First-principles data

Task: estimate the HSE06@PBE result for Sn₂PtS₃Se₃ (space group Cm, monoclinic) (under biaxial strain of +1.6% in the (001) plane).
Answer: computed band gap 1.45 eV

Q: What does GGA-PBEsol give for lanthanum scandium oxide (space group I4/mcm, tetragonal)?
A: The computed band gap is 3.24 eV.
Experimentally, LaScO3 (Pnma) has a band gap of 6.0 eV (onset of optical conductivity).

Task: estimate the PBE+D3 result for BiInGa₂O₆ (space group R3̄, rhombohedral) (R3̄-type order, 100% pairs of dissimilar atoms).
Answer: computed band gap 1.72 eV

Q: What does GFN1-xTB (tight binding) give for Ge5Si3 (space group P3m1) (+1% uniaxial strain along [11-20])?
A: The computed band gap is 0.18 eV.

Task: estimate the WC result for SnSi₃O₈ (space group C2/m, monoclinic) (in the GeSi₃O₈ lattice).
Answer: computed band gap 4.12 eV

Q: What does GFN1-xTB (tight binding) give for PbSiGe₆ (space group Amm2, orthorhombic) (+1.6% strain along [010], no Poisson relaxation)?
A: The computed band gap is 0.00 eV.

Task: estimate the PBE0 result for InGaN₂ (space group P4̄m2, tetragonal).
Answer: computed band gap 1.99 eV
Measurements on In0.5Ga0.5N (alloy, wurtzite, P63mc) find a band gap of 1.75 eV (film, 295 K, optical absorption).

Task: estimate the HSE06@PBE result for ilmenite-type LiNbO3 (space group R-3).
Answer: computed band gap 5.91 eV
Experiment gives LiNbO3 (trigonal, R3c) a band gap of 4.0 eV.

Task: estimate the GGA-PBE result for CoMo (space group P6̄m2, hexagonal).
Answer: computed band gap 0.00 eV

Q: What does GGA-PBE give for Al₃PAsSb (space group Cm, monoclinic)?
A: The computed band gap is 0.91 eV.

Q: What does HSE06@PBE give for hafnium orthosilicate (space group I4̄m2, tetragonal) (under biaxial strain of +0.75% in the (001) plane)?
A: The computed band gap is 5.91 eV.
As measured, unstrained HfSiO4 (amorphous) has a band gap of 6.0 eV.

Task: estimate the r²SCAN result for H₃Cu₂O₃Cl (space group R3̄m, rhombohedral) (under biaxial strain of +2.4% in the (101̄0) plane).
Answer: computed band gap 0.00 eV